DFT results

Compound, Symmetry, System, Theory, Remark, Result, observed
InGaAsP, "Cm, monoclinic", (010) in-plane biaxial strain of -2%, DFT (PBEsol), doubtful: the gap is so narrow that the bands may be inverted, electron band mass 0.05 m0, -
Co₃PtSi₄, "R3, rhombohedral", -, DFT-LDA, -, heat of formation -0.64 eV/atom, -
Ga5AlP6, Cm, -3% uniaxial strain along [010], DFT (PBE), -, V/N 20.5 Å³/atom, -
AuNbP₂, "R3̄m, rhombohedral", -, PET-MAD-S 1.6 (machine-learned potential), doubtful: it relaxed to a cell whose proportions differ from the given one's by over 8%; without LO-TO splitting, maximum zone-center phonon frequency (no LO-TO splitting) 317 cm-1, -
HfZrTi₂N₄, "Cmmm, orthorhombic", "+4.5% equibiaxial strain in (001), other strain components zero", PET-OMAD-S (machine-learned potential), -, strain energy 71.85 meV atom⁻¹; average in-plane stress (tensile positive) 21.98 GPa, -
CdAl2O4, Pnma, -, MACE-MPA-0 (machine-learned potential), -, incompressibility 156 GPa, -
CoNiO₂, "R3̄m, rhombohedral", (0001) in-plane biaxial strain of -1.2%, DFT (PBEsol), -, total magnetic moment per atom 0.25 Bohr magnetons per atom, -
Y₃LuO₆, "R3, rhombohedral", "+3.6% equibiaxial strain in (0001), other strain components zero", DFT (PBEsol), -, computed smallest valence-to-conduction band gap at the same k-point 3.804 eV, -
BaSrReSnO6, P3m1, -, DFT (PBE), -, theoretical density 4.943 g/cm3; mean NN distance 2.110 Å; a-axis length 5.861 Å; length of lattice vector c 7.066 Å; ⟨d⟩ from the Re site to its 6 NNs 1.960 Å, -
CdSnGe₂O₇, "C2, monoclinic", -1% uniaxial deformation along [100], LAK, -, computed VBM–CBM gap 2.83 eV, -
TiNiGeSi, "Pmn2₁, orthorhombic", -, DFT (PBEsol), -, heat of formation -0.49 eV/atom, -
LiInCl₂, "P4/mmm, tetragonal", -, optB88-vdW, -, electron band mass 0.40 m0, -
CuRuRhNiAl₄, "Pmm2, orthorhombic", under +1.5% shear between [100] and [010], PET-MAD-S 1.6 (machine-learned potential), -, strain energy 1.156 meV atom⁻¹; shear stress component 1.914 GPa, -
RbKHgO₂, "I4mm, tetragonal", +1.2% uniaxial deformation along [001], DFT (PBE), -, static relative permittivity 7.7, -
Zr2Ni, I4/mcm, at 3 GPa, EAM (force field), -, V/N 17.4 Å³/atom, Zr2Ni (I4/mcm) at ambient pressure: volume = 18.32 Å³/atom (diffraction)
strontiofluorite (SrF₂), -, (110) in-plane biaxial strain of +1%, DFT (PBEsol), -, static relative permittivity 7.3, "unstrained SrF2 (Fm-3m): static permittivity = 6.45 (single crystal, 300 K, at 8.5 GHz)"
MnPtGa, F-43m, -, DFT (PBEsol), not the ground state, V/N 17.1 Å³/atom, MnPtGa (P63/mmc): volume = 15.08 Å³/atom (diffraction)
CaLaAuSi₃, "Amm2, orthorhombic", at the lattice parameters of BaLaAuSi₃, DFT (PBE), doubtful, density of electronic states g(E) within roughly 0.4 eV on either side of the Fermi level 0.426 states/eV per atom, -
Ge5Se4Te, C2/m, -, PET-OMat-S (machine-learned potential), without LO-TO splitting, maximum zone-center phonon frequency (no LO-TO splitting) 155 cm-1, -
EuIn₂Si₂, "P4mm, tetragonal", -, PW91, -, largest atomic spin magnetic moment 7.017 μB, -
B2 PdAl, "Pm3̄m, cubic", (110) in-plane biaxial strain of +0.5%, MEAM (force field), -, strain energy 0.454 meV atom⁻¹; average in-plane stress (tensile positive) 1.088 GPa, -
In₄NPAs₂, "Cm, monoclinic", -, DFT (PBEsol), -, V/N 23.8 Å³/atom, -
TlRbH₂, "P4/mmm, tetragonal", -, DFT (PBE), -, wavenumber of the lowest-lying optical phonon at the Brillouin zone centre (negative if imaginary) -200.2 cm-1, -
HfZr₄O₁₀, "I4/m, tetragonal", -, DFT (PBE), -, a-axis length 8.083 Å; length of lattice vector c 5.112 Å; theoretical density 6.994 g/cm3; mean NN distance 2.210 Å; smallest first-neighbour distance of oxygen 2.208 Å; maximum first-shell bond length around oxygen 2.217 Å, -
WMo2Si6, C222, -3% biaxial strain in the (001) plane, PET-MAD-S 1.6 (machine-learned potential), -, strain energy 31.93 meV atom⁻¹; average in-plane stress (tensile positive) -14.20 GPa, -
VNbCSi, "R3m, rhombohedral", -, PET-MAD-S 1.6 (machine-learned potential), without LO-TO splitting, maximum zone-center phonon frequency (no LO-TO splitting) 652 cm-1, -
Hf₂Nb₃, "Fmmm, orthorhombic", -, DFT (PBE), -, a-axis length 3.381 Å; b lattice parameter 4.923 Å; length of lattice vector c 23.57 Å; theoretical density 10.76 g/cm3; mean NN distance 2.835 Å; smallest first-neighbour distance of niobium 2.710 Å, -
cubic BaSnO3, Pm-3m, -0.75% uniaxial strain along [110], DFT (PBEsol), without LO-TO splitting, maximum zone-center phonon frequency (no LO-TO splitting) 623 cm-1, "BaSnO3 (cubic perovskite, Pm-3m): highest zone-centre phonon = 723 cm⁻¹ (single crystal, LO3 mode, flux-grown, far-IR spectroscopy)"
In₂AlAsSb₂, "P3m1, trigonal", "+3% equibiaxial strain in (0001), other strain components zero", r2SCAN+rVV10, -, strain energy 20.38 meV atom⁻¹; average in-plane stress (tensile positive) 3.346 GPa, -
C7Sn, P3m1, -, DFT (PBEsol), without LO-TO splitting, maximum zone-center phonon frequency (no LO-TO splitting) 1209 cm-1, -
Ni3Sn2Sb2, C2/m, +3% uniaxial strain along [001], DFT-LDA, -, V/N 17.5 Å³/atom, -
SnTe, Pnma, -, DFT-LDA, -, density of electronic states g(E) within roughly 0.2 eV on either side of the Fermi level 0.027 states/eV per atom, -